First-principles data

compound & symmetry & measured & functional & remark & result \\
\hline
Pb$_{2}$FeO$_{2}$F$_{2}$ & I4/mmm & - & PET-OMat-S (machine-learned potential) & - & polycrystalline shear modulus in the Voigt-Reuss-Hill approximation 30.01 GPa; isotropic Young's modulus in the Voigt–Reuss–Hill (VRH) scheme 80.88 GPa; elastic stiffness constant C$_{11}$ 134.0 GPa; elastic stiffness constant C$_{12}$ 92.99 GPa; elastic stiffness constant C$_{13}$ 56.69 GPa; elastic stiffness constant C$_{33}$ 123.3 GPa \\
CsLiSnS$_{2}$ & C2/m & - & PET-OMAD-S (machine-learned potential) & - & polycrystalline shear modulus in the Voigt-Reuss-Hill approximation 10.39 GPa; isotropic Young's modulus in the Voigt–Reuss–Hill (VRH) scheme 26.29 GPa; maximum zone-centre vibrational frequency of the computational cell 426.0 cm⁻¹; VRH Poisson's ratio 0.265; polycrystalline P-wave velocity 2.899 km/s; transverse elastic wave velocity in the polycrystal 1.639 km/s \\
Zn$_{2}$SnGeN$_{4}$ & I$\bar{4}$ & - & PET-MAD-S 1.6 (machine-learned potential) & - & polycrystalline shear modulus in the Voigt-Reuss-Hill approximation 83.80 GPa; isotropic Young's modulus in the Voigt–Reuss–Hill (VRH) scheme 214.3 GPa; elastic stiffness constant C$_{11}$ 221.1 GPa; elastic stiffness constant C$_{12}$ 126.6 GPa; elastic stiffness constant C$_{13}$ 131.6 GPa; elastic stiffness constant C$_{33}$ 229.1 GPa \\
Ga$_{3}$Al$_{2}$Bi$_{2}$Sb$_{3}$ & C2 & - & PET-OMat-S (machine-learned potential) & - & polycrystalline shear modulus in the Voigt-Reuss-Hill approximation 25.77 GPa; isotropic Young's modulus in the Voigt–Reuss–Hill (VRH) scheme 63.90 GPa; maximum zone-centre vibrational frequency of the computational cell 290.4 cm⁻¹; E$_{mix}$ (ref. Ga$_{3}$Al$_{2}$Sb$_{5}$ and Ga$_{3}$Al$_{2}$Bi$_{5}$, both C2) 5.481 meV atom⁻¹; VRH Poisson's ratio 0.240; polycrystalline P-wave velocity 3.693 km/s \\
Ti$_{3}$Mo$_{2}$Zr$_{3}$C$_{8}$ & P3m1 & - & PET-OMAD-S (machine-learned potential) & - & polycrystalline shear modulus in the Voigt-Reuss-Hill approximation 36.96 GPa; isotropic Young's modulus in the Voigt–Reuss–Hill (VRH) scheme 103.2 GPa; elastic stiffness constant C$_{11}$ 230.4 GPa; elastic stiffness constant C$_{12}$ 164.7 GPa; elastic stiffness constant C$_{13}$ 144.6 GPa; elastic stiffness constant C$_{33}$ 168.3 GPa \\
CsLi2TeI & I4mm & - & PET-OMAD-S (machine-learned potential) & - & polycrystalline shear modulus in the Voigt-Reuss-Hill approximation 8.68 GPa; isotropic Young's modulus in the Voigt–Reuss–Hill (VRH) scheme 21.66 GPa; elastic stiffness constant C$_{11}$ 31.12 GPa; elastic stiffness constant C$_{12}$ 4.17 GPa; elastic stiffness constant C$_{13}$ 8.99 GPa; elastic stiffness constant C$_{33}$ 22.73 GPa \\
CaLaPdCu & F-43m & - & PET-OMAD-S (machine-learned potential) & - & polycrystalline shear modulus in the Voigt-Reuss-Hill approximation 20.49 GPa; isotropic Young's modulus in the Voigt–Reuss–Hill (VRH) scheme 55.03 GPa; elastic stiffness constant C$_{11}$ 83.61 GPa; elastic stiffness constant C$_{12}$ 45.69 GPa; elastic stiffness constant C$_{44}$ 21.58 GPa; VRH Poisson's ratio 0.343 \\
CdHg$_{2}$ZnTe$_{4}$ & Amm2 & - & Stillinger-Weber (force field) & - & polycrystalline shear modulus in the Voigt-Reuss-Hill approximation 17.37 GPa; isotropic Young's modulus in the Voigt–Reuss–Hill (VRH) scheme 46.20 GPa; maximum zone-centre vibrational frequency of the computational cell 253.2 cm⁻¹; E$_{mix}$ (ref. Cd$_{3}$ZnTe$_{4}$ and Hg$_{3}$ZnTe$_{4}$, both Amm2) -0.030 meV atom⁻¹; VRH Poisson's ratio 0.330; polycrystalline P-wave velocity 3.128 km/s \\
Cu2YBiO6 & R3 & - & GGA-PBEsol & - & polycrystalline shear modulus in the Voigt-Reuss-Hill approximation 49.46 GPa; isotropic Young's modulus in the Voigt–Reuss–Hill (VRH) scheme 132.0 GPa; elastic stiffness constant C$_{11}$ 246.1 GPa; elastic stiffness constant C$_{12}$ 148.5 GPa; elastic stiffness constant C$_{13}$ 92.25 GPa; elastic stiffness constant C$_{33}$ 132.7 GPa \\
W3Cu2 & I4/mmm & - & PET-OMat-S (machine-learned potential) & - & polycrystalline shear modulus in the Voigt-Reuss-Hill approximation 73.51 GPa; isotropic Young's modulus in the Voigt–Reuss–Hill (VRH) scheme 198.9 GPa; elastic stiffness constant C$_{11}$ 282.7 GPa; elastic stiffness constant C$_{12}$ 203.7 GPa; elastic stiffness constant C$_{13}$ 182.4 GPa; elastic stiffness constant C$_{33}$ 322.3 GPa \\
Ag$_{3}$AlGa$_{2}$O$_{6}$ & C2/m & - & MACE-MPA-0 (machine-learned potential) & - & polycrystalline shear modulus in the Voigt-Reuss-Hill approximation 59.62 GPa; isotropic Young's modulus in the Voigt–Reuss–Hill (VRH) scheme 157.2 GPa; maximum zone-centre vibrational frequency of the computational cell 619.9 cm⁻¹; E$_{mix}$ (ref. AgAlO$_{2}$ and AgGaO$_{2}$, both R$\bar{3}$m) 2.963 meV atom⁻¹; VRH Poisson's ratio 0.318; polycrystalline P-wave velocity 5.796 km/s \\
CoSnSb & F$\bar{4}$3m & - & PET-OMat-S (machine-learned potential) & - & polycrystalline shear modulus in the Voigt-Reuss-Hill approximation 24.58 GPa; isotropic Young's modulus in the Voigt–Reuss–Hill (VRH) scheme 67.41 GPa; elastic stiffness constant C$_{11}$ 154.4 GPa; elastic stiffness constant C$_{12}$ 53.52 GPa; elastic stiffness constant C$_{44}$ 14.50 GPa; VRH Poisson's ratio 0.371 \\
ordered AlP$_{0.25}$As$_{0.75}$ & Pmm2 & - & GFN1-xTB (tight binding) & - & polycrystalline shear modulus in the Voigt-Reuss-Hill approximation 30.53 GPa; isotropic Young's modulus in the Voigt–Reuss–Hill (VRH) scheme 79.71 GPa; VRH Poisson's ratio 0.305; Vickers hardness predicted by an empirical model 4.610 GPa; polycrystalline P-wave velocity 5.578 km/s; transverse elastic wave velocity in the polycrystal 2.952 km/s \\
ordered Sn$_{0.9}$Si$_{0.1}$ & I$\bar{4}$ & - & MACE-MPA-0 (machine-learned potential) & - & polycrystalline shear modulus in the Voigt-Reuss-Hill approximation 11.85 GPa; isotropic Young's modulus in the Voigt–Reuss–Hill (VRH) scheme 32.17 GPa; elastic stiffness constant C$_{11}$ 51.63 GPa; elastic stiffness constant C$_{12}$ 29.77 GPa; elastic stiffness constant C$_{13}$ 31.58 GPa; elastic stiffness constant C$_{33}$ 50.01 GPa \\
Ra$_{2}$Zn$_{4}$AsP$_{3}$ & Amm2 & - & PET-MAD-S 1.6 (machine-learned potential) & - & polycrystalline shear modulus in the Voigt-Reuss-Hill approximation 26.59 GPa; isotropic Young's modulus in the Voigt–Reuss–Hill (VRH) scheme 68.18 GPa; VRH Poisson's ratio 0.282; polycrystalline P-wave velocity 3.707 km/s; transverse elastic wave velocity in the polycrystal 2.042 km/s; Debye temperature Θ$_{D}$ from the average sound velocity 238.4 K \\
TiNbRu$_{3}$Ga & Amm2 & - & MACE-MPA-0 (machine-learned potential) & - & polycrystalline shear modulus in the Voigt-Reuss-Hill approximation 106.9 GPa; isotropic Young's modulus in the Voigt–Reuss–Hill (VRH) scheme 279.5 GPa; VRH Poisson's ratio 0.308; polycrystalline P-wave velocity 6.330 km/s; transverse elastic wave velocity in the polycrystal 3.336 km/s; Debye temperature Θ$_{D}$ from the average sound velocity 452.2 K \\
NiAgIn$_{4}$ & P4/mmm & - & SevenNet-l3i5 (machine-learned potential) & - & polycrystalline shear modulus in the Voigt-Reuss-Hill approximation 14.28 GPa; isotropic Young's modulus in the Voigt–Reuss–Hill (VRH) scheme 39.47 GPa; elastic stiffness constant C$_{11}$ 78.85 GPa; elastic stiffness constant C$_{12}$ 51.17 GPa; elastic stiffness constant C$_{13}$ 43.91 GPa; elastic stiffness constant C$_{33}$ 69.36 GPa \\
TaRhPt$_{2}$ & P4/mmm & - & SevenNet-l3i5 (machine-learned potential) & - & polycrystalline shear modulus in the Voigt-Reuss-Hill approximation 69.36 GPa; isotropic Young's modulus in the Voigt–Reuss–Hill (VRH) scheme 191.9 GPa; elastic stiffness constant C$_{11}$ 354.9 GPa; elastic stiffness constant C$_{12}$ 241.0 GPa; elastic stiffness constant C$_{13}$ 225.2 GPa; elastic stiffness constant C$_{33}$ 378.9 GPa \\
Pt$_{2}$Cu$_{5}$Ni & I4/mmm & - & MACE-MPA-0 (machine-learned potential) & - & polycrystalline shear modulus in the Voigt-Reuss-Hill approximation 59.69 GPa; isotropic Young's modulus in the Voigt–Reuss–Hill (VRH) scheme 159.1 GPa; maximum zone-centre vibrational frequency of the computational cell 238.1 cm⁻¹; E$_{mix}$ (ref. PtNi$_{3}$ and PtCu$_{3}$, both Pm$\bar{3}$m) 20.83 meV atom⁻¹; VRH Poisson's ratio 0.333; polycrystalline P-wave velocity 4.381 km/s \\
CoZn$_{2}$Al$_{6}$ & P$\bar{6}$2m & - & SevenNet-0 (machine-learned potential) & doubtful: it relaxed to a cell whose proportions differ from the given one's by over 8% & polycrystalline shear modulus in the Voigt-Reuss-Hill approximation 2.81 GPa; isotropic Young's modulus in the Voigt–Reuss–Hill (VRH) scheme 8.31 GPa; elastic stiffness constant C$_{11}$ 108.3 GPa; elastic stiffness constant C$_{12}$ 93.25 GPa; elastic stiffness constant C$_{13}$ 63.58 GPa; elastic stiffness constant C$_{33}$ 53.24 GPa \\
ScNi$_{2}$P$_{2}$ & I4/mmm & - & PET-OMat-S (machine-learned potential) & - & polycrystalline shear modulus in the Voigt-Reuss-Hill approximation 66.65 GPa; isotropic Young's modulus in the Voigt–Reuss–Hill (VRH) scheme 175.2 GPa; elastic stiffness constant C$_{11}$ 252.6 GPa; elastic stiffness constant C$_{12}$ 71.65 GPa; elastic stiffness constant C$_{13}$ 128.4 GPa; elastic stiffness constant C$_{33}$ 270.5 GPa \\
MgScPtRh & F$\bar{4}$3m & - & PET-OMAD-S (machine-learned potential) & - & polycrystalline shear modulus in the Voigt-Reuss-Hill approximation 36.11 GPa; isotropic Young's modulus in the Voigt–Reuss–Hill (VRH) scheme 99.59 GPa; elastic stiffness constant C$_{11}$ 152.4 GPa; elastic stiffness constant C$_{12}$ 129.9 GPa; elastic stiffness constant C$_{44}$ 74.71 GPa; VRH Poisson's ratio 0.379 \\
clausthalite (lead selenide) & - & shear modulus = 26.2 GPa (isotropic average of measured elastic constants), Young's modulus = 66.9 GPa (clausthalite), C11 = 123.7 GPa (300 K), C12 = 19.3 GPa (300 K), C44 = 15.91 GPa (298 K), Poisson's ratio = 0.27 (polycrystal, PECS sintered) & DFT-LDA & - & polycrystalline shear modulus in the Voigt-Reuss-Hill approximation 32.39 GPa; isotropic Young's modulus in the Voigt–Reuss–Hill (VRH) scheme 82.13 GPa; elastic stiffness constant C$_{11}$ 153.0 GPa; elastic stiffness constant C$_{12}$ 11.92 GPa; elastic stiffness constant C$_{44}$ 18.07 GPa; VRH Poisson's ratio 0.268 \\
RbMgN$_{3}$O$_{6}$ & R3 & - & GGA-PBEsol & - & polycrystalline shear modulus in the Voigt-Reuss-Hill approximation 15.10 GPa; isotropic Young's modulus in the Voigt–Reuss–Hill (VRH) scheme 39.33 GPa; elastic stiffness constant C$_{11}$ 52.76 GPa; elastic stiffness constant C$_{12}$ 24.38 GPa; elastic stiffness constant C$_{13}$ 20.73 GPa \\